According to r2SCAN+SOC, a sheet of Bi2SSeTe in R3m (1 layer) (remark: doubtful: it includes the strain energy of another functional's geometry) has a formation energy from the elements of -0.30 eV atom⁻¹. According to PBE, a (0001)-oriented TaMo₄ surface in R-3m (film thickness 18.2 Å) has a near-Fermi-level density of states (DOS, window half-width ≈ 0.2 eV) of 0.678 states/eV per atom. At the HSE06@PBE level, the (100) surface of CdHgZnTe3 in Imm2 (6.7 Å film) shows an EA of 3.58 eV. At the LAK level, a (001)-oriented diamond cubic elemental silicon surface (4.1 Å thick hydrogen-passivated film) (remark: doubtful: it includes the strain energy of another functional's geometry) shows an excess energy per unit surface area vs. the bulk and free H₂ molecules of 0.358 J m⁻². According to PBEsol, InAl₂GaAsPSb₂ in Cm has an atomic volume of 26.3 Å³/atom. At the PBE level, ε-FeSi-type nickel monosilicide (remark: doubtful: it includes the strain energy of another functional's geometry) shows a formation energy from the elements of -0.38 eV atom⁻¹. As measured, NiSi (Pnma) has a formation enthalpy of -86.3 kJ/mol. According to PBE, neutral As on the Al site (As_Al) (site 1 of 4) in Ga₄Al₄As₃Sb₅ in P1 (32-atom cell, μ_i = μ_i(pure element)) (remark: doubtful) has a defect formation energy of 1.35 eV. At the r²SCAN level, a (11-20)-oriented w-boron nitride surface (film thickness 7.7 Å) shows an E_surf of 2.38 J m⁻². At the r2SCAN+rVV10 level, As substituting for Ge in Y4Ge3 in I-43d (16.7% As) shows a near-Fermi-level density of states (DOS, window half-width ≈ 0.4 eV) of 0.600 states/eV per atom. According to HSE06@PBE, a N-on-O substitution (N_O) in cassiterite (tin(IV) oxide) (doped at 1 in 16, biaxially strained by -0.8% in the (001) plane) has a calculated widest gap in the density of states around E_F of 2.810 eV, a calculated energy of the lowest unoccupied state relative to the highest occupied state of 2.810 eV, a net spin magnetisation per cell of 1 μB and a maximum spin magnetic moment on a single atom of 0.305 μB. Experimentally, undoped SnO2 (rutile, P42/mnm) has a band gap of 3.8 eV (powder, UV-vis-NIR diffuse reflectance). According to PBE, ordered In₀.₇₅Ga₀.₂₅As in Amm2 has an atomic volume of 28.4 Å³/atom. According to r²SCAN, the (001) surface of Co in Fm-3m (19.1 Å film) has a magnetization M of 1.82 μ_B/atom.